Simulation summary

| Compound | Symmetry | Theory | Remark | Result | observed |
|---|---|---|---|---|---|
| Ti<sub>6</sub>Al<sub>2</sub>N | I4/mmm, #139 | r²SCAN | the magnetic order is undecided | net magnetization 0.08 μB per atom | - |
| YAg<sub>2</sub>O<sub>4</sub> | C2/c, #15 | r²SCAN | - | net magnetization 0.00 μB per atom | - |
| Cd<sub>2</sub>Sc<sub>2</sub>O<sub>5</sub> | Pbam, #55 | r²SCAN | - | net magnetization 0.00 μB per atom | - |
| CuMgCrTe<sub>3</sub> | P3m1, #156 | r2SCAN+rVV10 | - | ρ 6.04 g/cc; ΔE vs. competing phases 83 meV/atom; cohesive energy 3.36 eV/atom; N(E<sub>F</sub>) 0.16 per eV per atom | - |
| GeWO<sub>5</sub> | Ima2, #46 | r2SCAN+rVV10 | - | ρ 6.03 g/cc; ΔE vs. competing phases 67 meV/atom; cohesive energy 5.90 eV/atom | - |
| HfTiMn<sub>4</sub> | F-43m, #216 | PBEsol | - | net magnetization 0.40 μB per atom | - |
| TiTe | P6<sub>3</sub>/mmc, #194 | r2SCAN+rVV10 | - | cell volume per atom 22.7 Å³/atom | volume 20.34 Å³/atom (diffraction) |
| SrPbAc<sub>2</sub>Ni<sub>2</sub>Ru<sub>2</sub>O<sub>12</sub> | P-1, #2 | r²SCAN | the magnetic order is undecided | highest magnetic moment on any atom 1.62 μ_B; spontaneous magnetization 0.00 T; ferromagnetic stabilization energy relative to the lowest competing magnetic order -6 meV per magnetic atom | - |
| CaCoCrVSe<sub>6</sub> | P-1, #2 | r²SCAN | - | ρ 5.21 g/cc; ΔE vs. competing phases 71 meV/atom; cohesive energy 3.97 eV/atom; N(E<sub>F</sub>) 0.14 per eV per atom | - |
| beta-TeO<sub>2</sub> | - | HSE06 | - | calculated direct band gap 3.34 eV | optical gap 3.7 eV (optical absorption) |
| MnCo<sub>2</sub>Ga<sub>3</sub>Ge<sub>2</sub> | R-3m, #166 | r²SCAN | the magnetic order is undecided | net magnetization 0.00 μB per atom | - |
| MgSiO<sub>2</sub>(TeO<sub>3</sub>) | P-1, #2 | r2SCAN+rVV10 | - | cell volume per atom 12.9 Å³/atom | - |